Simulation summary

Crystal & Space group & Case & Functional & Remark & Formation energy [eV/atom] & experiment \\
\hline
Ta2Ru2SiGe & Pm & - & DFT (r2SCAN) & - & -0.24 & - \\
ScP (scandium phosphide) & P6$_{3}$/mmc & started as NiAs type & PET-OMAD-S (machine-learned potential) & - & -1.40 & ScP (Fm-3m): formation enthalpy = -343 kJ/mol (298 K, Knudsen effusion at 1767-2209 K) \\
PdSn & P21/m & - & PET-OMat-S (machine-learned potential) & - & -0.46 & - \\
Ba$_{4}$In$_{4}$AsP$_{3}$ & Pm & - & PET-OMAD-S (machine-learned potential) & - & -0.79 & - \\
Mn$_{3}$Fe$_{9}$Co$_{2}$Ni & Cm & - & DFT (r2SCAN) & doubtful & 0.08 & - \\
CrRh3 & Pmmn & - & RPA@r²SCAN & doubtful: it includes the strain energy of another functional's geometry & -0.15 & - \\
Zr3S2Te2Se2 & P1 & P1 order with 40% unlike pairs & r²SCAN+D3(BJ) & - & -1.49 & - \\
CaCrCl6 & R-3 & - & DFT (PBEsol) & - & -1.45 & - \\
SnPb$_{7}$Se$_{4}$Te$_{4}$ & Pm & - & rev-vdW-DF2 & - & -0.46 & - \\
AlB2-type vanadium diboride & - & - & TM & - & -0.82 & formation enthalpy = -203.76 kJ/mol (298 K) \\
Co$_{4}$Pt$_{5}$Ni & P2/m & - & PET-OMat-S (machine-learned potential) & - & -0.10 & - \\
Ag$_{2}$CuSn$_{2}$ & I4/mmm & - & hybrid DFT (HSE06) & - & 0.10 & - \\
Au2SiTe3 & Cm & - & DFT (PBEsol) & - & 0.07 & - \\
GaAl4Sb2As3 & I-4m2 & - & PBEsol+D3(BJ) & - & -0.23 & - \\
Ruddlesden–Popper Sr$_{3}$V$_{2}$O$_{7}$ & - & - & DFT (r2SCAN) & - & -3.08 & - \\
ZrMoN$_{2}$ & P3m1 & - & DFT (PBEsol) & - & -1.12 & - \\
VPt$_{2}$ & I4$_{1}$/amd & - & DFT (PBEsol) & - & -0.50 & VPt2 (Immm): formation enthalpy = -111.6 kJ/mol (direct synthesis calorimetry at 1473 K) \\
Ag$_{2}$AlGaSTe$_{3}$ & P1 & - & DFT (LDA) & doubtful: it includes the strain energy of another functional's geometry & -0.29 & - \\
Pt$_{7}$In & Fm$\bar{3}$m & - & PET-OMat-S (machine-learned potential) & - & -0.18 & - \\
rock-salt hafnium mononitride & - & - & MACE-MPA-0 (machine-learned potential) & - & -1.82 & formation enthalpy = -88.2 kcal/mol (B1, 298 K) \\
Ni$_{3}$Cu$_{2}$Zn$_{3}$ & Immm & - & DFT (r2SCAN) & - & -0.16 & - \\
Pd$_{3}$Al & Fm$\bar{3}$m & - & rSCAN & doubtful: it includes the strain energy of another functional's geometry & -0.59 & - \\
V$_{2}$Al & I4/mmm & - & SOGGA & - & -0.18 & - \\
Pb$_{2}$SeTe & Pmn2$_{1}$ & - & r²SCAN+rVV10 & - & -0.56 & - \\
Nb5C4N & R-3m & - & OFR2 & - & -0.81 & - \\
ScCo2Ga & Cmcm & - & DFT (r2SCAN) & doubtful: it includes the strain energy of another functional's geometry & -0.21 & - \\
CaBeAsH & P3m1 & - & hybrid DFT (HSE06) & - & -0.82 & - \\
NbMoSi$_{3}$C$_{5}$ & R3m & - & SCAN+rVV10 & doubtful: it includes the strain energy of another functional's geometry & 0.10 & - \\
Al$_{2}$CoSn & P6$_{3}$/mmc & - & SevenNet-l3i5 (machine-learned potential) & - & -0.16 & - \\
SrHfSe$_{3}$ (strontium hafnium selenide) & Amm2 & - & hybrid DFT (HSE06) & - & -1.63 & - \\
Be4ZnS5 & I-4m2 & - & mBEEF & doubtful: it includes the strain energy of another functional's geometry & -1.11 & - \\
Ni5Sn2 & P4/mmm & - & MACE-MPA-0 (machine-learned potential) & - & -0.09 & - \\